Crystal  Space group  Case  Functional  Remark  Result  lab value
ordered Sn0.5Ge0.5Se  R-3m, No. 166  (11-20)-plane biaxial strain: -3%  DFT (PBE)  -  ΔE vs. the undeformed cell 17.04 meV/atom; mean biaxial stress (tension positive) -3.682 GPa  -
ordered InP0.2As0.8  Cm, No. 8  -  DFT (PBEsol)  -  formation energy per atom -0.20 eV per atom  -
ErGeSiV4  Pnnm, No. 58  -  DFT (PBE)  -  atomic volume 16.4 Å3/atom  -
Pb3STe5Zn3  P3m1, No. 156  -  PET-OMat-S+D3(BJ) (machine-learned potential)  without LO-TO splitting  highest-frequency Γ mode without LO–TO splitting 228 cm-1  -
MoSe2  -  ultrathin sheet, at the lattice parameters of MoS2  DFT-LDA  -  theoretical Eg (direct) 1.967 eV  -
O6Pb2TiZr  Pmm2, No. 25  -  DFT (PBE)  doubtful  CBM effective mass 1.18 m_0  -
Co3Cu3NiZn  P-6m2, No. 187  at 2 gigapascals  MACE-MPA-0 (machine-learned potential)  -  atomic volume 11.4 Å3/atom  -
Pb3S2Se  Immm, No. 71  +1.5% strain along [100], no Poisson relaxation  DFT (PBEsol)  -  ΔE vs. the undeformed cell 1.799 meV/atom; axial stress under uniaxial loading (tensile positive) 1.424 GPa  -
CdHgSTe  R3m  at 1.5 GPa  Stillinger-Weber (force field)  without LO-TO splitting  highest-frequency Γ mode without LO–TO splitting 338 cm-1  -
KLaHfO4  P4/nmm  -  DFT (PBEsol)  -  compression modulus 94 GPa  -
BP  P63/mmc, No. 194  -  DFT (PBEsol)  -  atomic volume 10.1 Å3/atom  BP (F-43m): volume 11.68 Å³/atom (diffraction)
MoNbS6W  Cm, No. 8  +2% biaxial strain in (100), no Poisson relaxation  optB86b-vdW  -  theoretical electronic band gap 0.00 eV  -
Ag2AuInPd  R3m, No. 160  (0001)-plane biaxial strain: -2.4%  MACE-MPA-0 (machine-learned potential)  -  atomic volume 18.1 Å3/atom  -
Na2NbO6Ta  R3, No. 146  (0001)-plane biaxial strain: -1%  DFT (PBEsol)  -  unit-cell parameter a 5.437 Å; cell parameter along the c axis 13.76 Å; density ρ 5.881 g/cc; average nearest-neighbor distance ⟨dNN⟩ 2.007 Å; distance from tantalum to the closest atom in its first coordination shell 1.921 Å; first-shell Ta bond distance (max.) 2.047 Å  -
HfN3Ti2  I4/mmm, No. 139  -  TPSS  -  theoretical electronic band gap 0.00 eV  -
CdSnO3  C2/m  -  HSE06@PBE  -  theoretical Eg (direct) 1.886 eV  CdSnO3 (Pnma): band gap 3.0 eV (powder)